r²SCAN gives delafossite CuInO2 (R-3m) a calculated density of 6.350 g/cm3, a mean nearest-neighbour distance of 1.923 Å, a cell parameter a of 3.311 Å, a lattice parameter c of 17.38 Å and an average of the 6 shortest interatomic distances from the In site of 2.187 Å. Measurements on it find a = 3.292, c = 17.388 Å (delafossite).

WC predicts that InGaAlN3 (Cm) (-1.5% biaxial strain in the (001) plane, other dimensions held) has a calculated direct gap Eg,dir of 1.488 eV.

PBE predicts that SnZrBa2O6 (Fm-3m, no. 225) ([111] axis strained uniaxially by -1.5%) has a cell volume per atom of 14.7 A^3/atom.

PBEsol predicts that NiCo2VSi2 (P21/m, no. 11) has a cell volume per atom of 11.2 A^3/atom.

PBEsol gives 8H-ZnS (P63mc) (-1% biaxial strain in the (0001) plane) an electron effective mass of 0.17 m0. Measurements on unstrained ZnS (hexagonal (C6v)) find an electron mass of 0.28 m_e (single crystal).

PBEsol gives tetragonal tungstic oxide (P4/nmm, no. 129) ((001) biaxial strain, ε = -3%) (remark: without LO-TO splitting) a highest Γ-point phonon frequency of 1131 cm-1.

PBE gives MoNb5N6 (Amm2, no. 38) (uniaxial strain ∥ [010]: +2%, transverse dimensions constant) a DOS within ~0.4 eV of EF of 0.242 states/eV per atom, an energy relative to the unstrained structure of 7.117 meV atom⁻¹ and a σ_uniaxial (tensile > 0) of 10.90 GPa.

PET-MAD-S 1.6+D3(BJ) (machine-learned potential) gives LiSbS2 (C2/c, no. 15) a cell volume per atom of 20.8 A^3/atom.

LDA gives CoWAs (P4/nmm, no. 129) a calculated density of 13.48 g/cm3, a mean nearest-neighbour distance of 2.342 Å, a cell parameter a of 3.596 Å, a lattice parameter c of 6.053 Å and an average of the 9 shortest interatomic distances from the W site of 2.712 Å.

MEAM (force field) predicts that CrFeNi2 (P4mm) has a lowest zone-center optical phonon frequency (negative if imaginary) of 122.1 cm-1.

LDA predicts that HfSi2N4 (Pm, no. 6) ([010] axis strained uniaxially by -3%) has an energy relative to the unstrained structure of 12.27 meV atom⁻¹ and a σ_uniaxial (tensile > 0) of -11.24 GPa.

SevenNet-0 (machine-learned potential) predicts that Zn3FeC4 (Immm, no. 71) (remark: doubtful: it relaxed to a cell whose proportions differ from the given one's by over 8%; without LO-TO splitting) has a highest Γ-point phonon frequency of 1498 cm-1.

r²SCAN predicts that BFO (R3m, no. 160) has a calculated density of 7.874 g/cm3, a mean nearest-neighbour distance of 1.969 Å, a cell parameter a of 5.644 Å, a lattice parameter c of 7.175 Å and an average of the 6 shortest interatomic distances from the Fe site of 2.048 Å. Measurements on BiFeO3 (rhombohedral R3c) find a density of 8.33 g/cm³ (powder, X-ray density, XRD Rietveld).

GFN1-xTB (tight binding) gives 10H-carborundum (P3m1, no. 156) ([0001] axis strained uniaxially by -2%) a harmonic average of the effective mass of holes over crystal directions of 0.741 m0, an energy relative to the unstrained structure of 6.140 meV atom⁻¹ and a σ_uniaxial (tensile > 0) of -8.760 GPa. As measured, unstrained SiC (α, hexagonal, P63mc) has a hole mass of 1 m_e.

MACE-MPA-0 (machine-learned potential) gives TaSbO5 (P2/m, no. 10) ((001) biaxial strain, ε = +1.6%) a cell volume per atom of 14.5 A^3/atom.

PBE gives Sn2Cu3Rh3 (R-3m, no. 166) a DOS within ~0.2 eV of EF of 0.646 states/eV per atom.

PBEsol predicts that GeSi2N4 (Pm, no. 6) has a harmonic average of the effective mass of holes over crystal directions of 1.159 m0.

PBEsol predicts that Cd2B2O5 (P-1) has an electron effective mass of 0.43 m0.

WC gives zirconium silicon sulfide (P4/nmm, no. 129) (under 6 GPa pressure) a calculated energy gap of 0.00 eV. In experiments on ZrSiS (tetragonal layered, P4/nmm) at ambient pressure, the band gap is 0 eV (metallic, no gap).

LDA predicts that Al3Ga3In2N8 (Pm, no. 6) (ordered Pm structure with 43% unlike-atom pairs) (remark: doubtful: it includes the strain energy of another functional's geometry) has an energy measured from that of the Pm ordering with an unlike-pair fraction of 60% of 4.674 meV atom⁻¹.

MACE-MPA-0 (machine-learned potential) gives Co3Fe5 (C2/m, no. 12) a cell volume per atom of 11.7 A^3/atom.

PBEsol gives FeNa4O3 (Cc, no. 9) ([001] axis strained uniaxially by +1%) (remark: doubtful) a harmonic average of the effective mass of holes over crystal directions of 2.255 m0.

PBEsol predicts that Ni3CoGe2Si2 (Pm, no. 6) has a ΔEf of -0.48 eV atom⁻¹.

WC gives TiNbS2Se2 (P-6m2) (at 1.5 GPa) a DOS within ~0.2 eV of EF of 0.532 states/eV per atom.

MACE-MPA-0 (machine-learned potential) gives tetragonal MnCuAs (P4/nmm, no. 129) ((001) biaxial strain, ε = +3%) an energy relative to the unstrained structure of 5.914 meV atom⁻¹ and a mean in-plane stress σ∥ (positive = tensile) of 2.224 GPa.

vdW-DF-cx gives TaMoTe4 (Pm) a lowest zone-center optical phonon frequency (negative if imaginary) of 46.00 cm-1.

LDA gives MnP-type PtGe (Pnma) a d_max from Ge to its first coordination shell of 2.644 Å.

r²SCAN predicts that scandium orthoniobate (Cmmm, no. 65) (shear strain of +4.5% between the [001] and [100] directions) has a harmonic average of the effective mass of holes over crystal directions of 2.175 m0.

HSEsol gives Ge2V2Te5 (P-3m1, no. 164) (ordered P-3m1 structure with 0% unlike-atom pairs) a magnetization M of 0.56 μB/atom.

PBEsol gives HfTiNbN3 (Imm2) (+4.5% shear strain between [010] and [100]) a mean nearest-neighbour distance of 2.156 Å, a minimum distance from Hf to its nearest neighbors of 2.168 Å and a d_max from Hf to its first coordination shell of 2.200 Å.

r2SCAN+D3(BJ) predicts that W2Nb2Se5Te3 (Pm, no. 6) has a calculated energy gap of 0.00 eV.

SevenNet-l3i5 (machine-learned potential) predicts that Mg2HgZnO4 (P4mm) has a C44 of 19.47 GPa.